RbC6HO4Cl2·2H2O in P21/c
functional: r2SCAN+rVV10
first-order pressure coefficient of the electronic gap: -47.8 meV/GPa
computed volumetric deformation potential of the energy gap: 0.92 eV
computed logarithmic volume derivative of the minimum direct bandgap: 0.93 eV
bulk modulus: 19.3 GPa

K2Ag2NpSe4 in C2/m
functional: r2SCAN+rVV10 shifted to the HSE06 gap
computed onset–gap separation (E_onset − E_gap): 0.30 eV
direct absorption edge (α = 10 μm⁻¹): 2.33 eV
direct optical absorption coefficient α at λ = 589 nm: 4.6 per μm
maximum theoretical PV efficiency for a 0.5-micrometer-thick absorber (direct absorption only): 24.1 %

Nb-Cu compound Nb5Cu in Cmmm
functional: r2SCAN
N(EF): 1.04 per eV per atom

Sr-Au-In compound Sr2Au4In5 in Immm
functional: r2SCAN
N(EF): 0.36 per eV per atom

calcium tin phosphide Ca2SnP in Cmcm
functional: r2SCAN+rVV10
ħω_p: 3.11 eV
vF,rms: 6.88 ×10⁵ m/s
ρλ: 39.9 ×10⁻¹⁶ Ω m²
minimum plasma energy ħω_p: 0.60 eV
ωp,max: 4.85 eV
product of bulk resistivity and mean free path (ρ0λ) along the optimal axis: 18.6 ×10⁻¹⁶ Ω m²

V-Fe-Rh compound VFe4Rh in Cmmm
functional: r2SCAN
3d-projected electron count per V site in the occupied bands: 3.9
centre of gravity of the occupied V 3d states with respect to the Fermi energy: -2.45 eV
3d-projected electron count per Fe site in the occupied bands: 6.7
centre of gravity of the occupied Fe 3d states with respect to the Fermi energy: -3.07 eV
4d-projected electron count per Rh site in the occupied bands: 8.4
centre of gravity of the occupied Rh 4d states with respect to the Fermi energy: -3.42 eV

Rb3Ce3TiTe8 in R-3m
functional: r2SCAN+rVV10
mean atomic volume: 40 Å³ per atom

Ta2NbTe4Se2 in P3m1
functional: HSE06
computed VBM–CBM gap: 0.0 eV

Er-Ru-In compound Er2RuIn in P4/mmm
functional: r2SCAN
mean atomic volume: 22 Å³ per atom
experimental value: volume = 22.33 Å³/atom (293 K, diffraction)

calcium cobalt silicide CaCo2Si3 in Cmcm
functional: r2SCAN
absorptive part of the interband relative permittivity at 0.5 eV: 45
absorptive part of the interband relative permittivity at 0.75 eV: 42
absorptive part of the interband relative permittivity at 1 eV: 29
absorptive part of the interband relative permittivity at 1.25 eV: 18
absorptive part of the interband relative permittivity at 1.5 eV: 18
absorptive part of the interband relative permittivity at 2 eV: 16

Pd-Cu-Ga compound PdCu2Ga8 in C2/m
functional: r2SCAN
absorptive part of the interband relative permittivity at 0.5 eV: 167
absorptive part of the interband relative permittivity at 0.75 eV: 112
absorptive part of the interband relative permittivity at 1 eV: 78
absorptive part of the interband relative permittivity at 1.25 eV: 52
absorptive part of the interband relative permittivity at 1.5 eV: 38
absorptive part of the interband relative permittivity at 2 eV: 27

Y-Ag-Al compound YAg5Al2 in Immm
functional: r2SCAN
N(EF): 0.38 per eV per atom

sodium iron chloride Na5FeCl8 in Cmmm
functional: r2SCAN+U+rVV10
maximum spin moment within an atomic sphere: 4.09 Bohr magnetons

nickel hafnium bromide NiHfBr6 in P-31c
functional: r2SCAN+U+rVV10
effective mass of conduction electrons within the a–b plane: 27 m_0

BaPH in R3m
functional: r2SCAN shifted to the HSE06 gap
zero-frequency electronic refractive index: 2.38
high-frequency dielectric constant: 5.69
index of refraction at 589 nm: 2.90
birefringence Δn at long wavelengths: 0.086
Δn(589 nm): 0.185
direct absorption edge (α = 1 μm⁻¹): 1.98 eV

TiFeAs in P-62m
functional: r2SCAN
avg. Bader vol. (Ti): 10.1 Å3
avg. Bader vol. (Fe): 12.7 Å3
avg. Bader vol. (As): 18.9 Å3